First-principles data

| Formula | Space group | Case | observed | Method | Remark | Result |
|---|---|---|---|---|---|---|
| Cr4SiB4 | Immm | - | - | PBEsol | - | atomic volume 8.4 A^3/atom |
| La2ScAlO6 | R-3 | - | - | HSE06 | - | calculated band-gap energy 6.05 eV |
| silicon(IV) oxide (SiO2) | C2/m | - | SiO2 (P42/mnm): optical gap 8.75 eV (single crystal, 290 K, optical absorption threshold) | HSE06 | - | calculated min. direct gap 7.28 eV |
| Ta3B2C2 | P-6m2 | - | - | PBEsol | - | atomic volume 10.1 A^3/atom |
| BiScSnO6 | Pnc2 | (013) face | - | r2SCAN+rVV10 | - | electron affinity (semilocal DFT) 5.99 eV; ionization potential (semilocal DFT) 7.54 eV |
| MgZr8Al2Pb3SnN4 | P3m1 | - | - | r2SCAN | - | calculated band-gap energy 0.00 eV |
| NdCu3Ni4O12 | Im-3 | - | - | r2SCAN | - | compression modulus 222 GPa |
| Zr4As3 | I-43d | (211) surface | - | r2SCAN | - | surface formation energy 1.50 J/m2 |
| Cs2CuVTe4 | Fddd | (011) face | - | r2SCAN+rVV10 | perhaps lowered by a distortion | surface formation energy 0.16 J/m2 |
| Mo6PtZn3N2 | R32 | - | - | r2SCAN | - | G 116 GPa; Young modulus 302 GPa |
| Ba5Fe5In2(SO4)12 | P-1 | - | - | r2SCAN+U | - | atomic volume 13.8 A^3/atom |
| CaScSb | P4/nmm | - | - | PBEsol | the magnetic order is undecided | net magnetic moment μ 0.16 μB/atom |